Simulation summary

[DFT-r2SCAN] LiOsO4 (space group P-1): volume = 10.8 Å³/atom
[DFT-PBE] thallous tungstate (space group P-3m1): volume = 21.6 Å³/atom
[DFT-r2SCAN] silver iron disulfide (space group P1): volume = 20.8 Å³/atom; vs experimental value: AgFeS2 (I-42d): volume = 20.62 Å³/atom (diffraction)
[r²SCAN+U] CrUO6 (space group C2/c): volume = 17.6 Å³/atom
[DFT-HSE06] BaReO3N (space group Pnma): volume = 17.5 Å³/atom
[r²SCAN+U] Cs2FeInF6 (space group Fm-3m): volume = 19.3 Å³/atom
[r²SCAN+D4] P2O2Cl2F2 (space group P21/m): volume = 19.4 Å³/atom
[DFT-HSE06] trilithium tantalate (space group P63mc): volume = 11.2 Å³/atom; vs experimental value: Li3TaO4 (C2/c): volume = 9.43 Å³/atom (293 K, diffraction)